First-principles data

## geikielite (magnesium titanate)
r2SCAN+U results
bulk modulus: 179 GPa
measured: bulk modulus = 161 GPa (single crystal, high-pressure single-crystal X-ray diffraction)

## PbTiSnO₆ in P4₂nm
r2SCAN+rVV10 results
bulk modulus: 199 GPa

## Ce₂ZrO₆ in C2/c
DFT (r2SCAN) results
bulk modulus: 138 GPa

## CuTi11O24 in C222
r2SCAN+U results
bulk modulus: 186 GPa

## Li8Th3HfTe12 in C2
DFT (r2SCAN) results
bulk modulus: 28 GPa

## MnHf4N5 in I4/m
DFT (r2SCAN) results
bulk modulus: 260 GPa

## Ca₇Ta₈O₂₇ in R3m
DFT (r2SCAN) results
bulk modulus: 150 GPa

## Lu2Hf2ZrC2N3 in I4/mmm
DFT (r2SCAN) results
bulk modulus: 224 GPa

## FeAlGe₂O₇ in P1̄
r2SCAN+U results
bulk modulus: 228 GPa

## CaY3Sb4S12 in Pm
r2SCAN+rVV10 results
bulk modulus: 48 GPa

## Ba2AgAsS in P63/mmc
r2SCAN+rVV10 results
bulk modulus: 51 GPa

## Ta₁₆InSe₇ in P4mm
r2SCAN+rVV10 results
bulk modulus: 102 GPa

## barium disilicate (BaSi₂O₅) in P2₁/c
DFT (r2SCAN) results
bulk modulus: 89 GPa

## SrCo₄Si₂ in P4/nmm
DFT (r2SCAN) results
bulk modulus: 52 GPa

## Cs₂(S₇O₂₂)(SO₃) in P1
r2SCAN+rVV10 results
bulk modulus: 14 GPa

## CaMnGeO4 in P21/c
r2SCAN+U results
bulk modulus: 107 GPa

## NaSrP in P6̄2m
DFT (r2SCAN) results
bulk modulus: 41 GPa

## ZrTiWN₄ in P2/m
DFT (r2SCAN) results
bulk modulus: 222 GPa

## cesium hexafluorotantalate (CsTaF₆) in R3̄m
DFT (r2SCAN) results
bulk modulus: 12 GPa

## MnFe₅Si₄ in C2/m
DFT (r2SCAN) results
bulk modulus: 250 GPa

## CuVMoTeO8 in P-1
DFT (r2SCAN) results
bulk modulus: 32 GPa

## La7GaN4 in P4/mmm
DFT (r2SCAN) results
bulk modulus: 82 GPa

## Pt₂GaGe in Pmn2₁
DFT (r2SCAN) results
bulk modulus: 157 GPa

## BaSr₃Hf₂O₇S in Cmmm
DFT (r2SCAN) results
bulk modulus: 112 GPa